Computed values

Formula, Symmetry, Method, Remark, ΔHf [eV/atom], experimental value
hexagonal ReSrO3, P63mc, vdW-DF-C09, -, -2.21, -
trigonal lithium aluminate, P3m1, SevenNet-0 (machine-learned potential), -, -2.53, "LiAlO2 (P41212): formation enthalpy -1190 kJ/mol (298 K, Kubaschewski's thermochemical tables)"
rutile tungsten dioxide, P42/mnm, revPBE, doubtful: it includes the strain energy of another functional's geometry, -1.68, "WO2 (monoclinic, P21/c): formation enthalpy -589.5 kJ/mol (298 K)"
hexagonal MoHfP, P-62m, MACE-MPA-0 (machine-learned potential), -, -0.98, -
hexagonal NbScS4, P-6m2, PBE+D3(BJ), -, -1.19, -
Na2PbO2, C2/c, revPBE, -, -1.14, -
tetragonal BiSnSbTe4, I-4m2, PET-OMAD-S+D3(BJ) (machine-learned potential), -, -0.07, -
orthorhombic PbSnSSe, Pmc21, LDA, -, -0.54, -